Calculated properties

compound & space group & case & functional & remark & result & expt. \\
\hline
Na2TaNbO6 & C2 & - & r²SCAN & doubtful: it includes the strain energy of another functional's geometry & formation energy per atom -2.80 eV/atom & - \\
BaSnF4 & P4/nmm & - & vdW-DF-C09 & - & calculated largest eigenvalue gap in the neighborhood of the Fermi level 3.437 eV; calculated occupied-unoccupied gap 3.437 eV & - \\
CdAlGaSe4 & C2 & - & r²SCAN & - & average distance between Al and its 4 nearest neighbours 2.400 Å & - \\
TaTiO4 & Cmmm & (010) surface, 3.4 Å film & GGA-PBE & - & average nearest-neighbor distance 1.970 Å; slab thickness between the outermost nuclei 2.555 Å; smallest interatomic separation 1.962 Å & - \\
Ag6AlSn & Pmm2 & neutral point defect V_Ag (site 3 of 4), relative to the pure elements, supercell of 32 atoms & MACE-MPA-0 (machine-learned potential) & - & formation enthalpy 0.52 eV & - \\
ThWB4 & Cmmm & (010) surface plane, d_slab = 9.6 Å & r²SCAN & - & work function Φ 3.11 eV & - \\
TaSiC2 & P3m1 & Ga substituting for Si (site 2 of 3), 1 in 12 & GGA-PBE & - & ΔE_sub 1.44 eV & - \\
6R-TaS2 & - & freestanding sheet, number of layers: 3 & optB88-vdW & - & work function Φ 5.35 eV & TaS2 (P63/mmc): work function = 5.6 eV \\
InGaP2 & P3m1 & (11-20) surface plane, d_slab = 8.0 Å & LDA & - & calculated lowest direct bandgap 1.681 eV & bulk Ga0.5In0.5P (alloy, F-43m): band gap = 1.85 eV (direct) \\
MoZn7 & Fm-3m & Ag substituting for Zn (next to 12 Zn), 1 in 28 & GGA-PBEsol & - & a 7.685 Å; average nearest-neighbor distance at the 12-coordinate dopant site 2.732 Å; relative change in mean atomic volume 0.437 % & - \\
AlB2-type VB2 & P6/mmm & (11-20) surface plane, d_slab = 9.0 Å & optB86b-vdW & doubtful: it includes the strain energy of another functional's geometry & surface energy γ 3.51 J/m² & - \\
Pt2Mo-type VNi2 & Immm & (100) surface plane, d_slab = 6.2 Å & GGA-PBEsol & - & density of electronic states g(E) within roughly 0.2 eV on either side of the Fermi level 1.174 states/eV per atom & - \\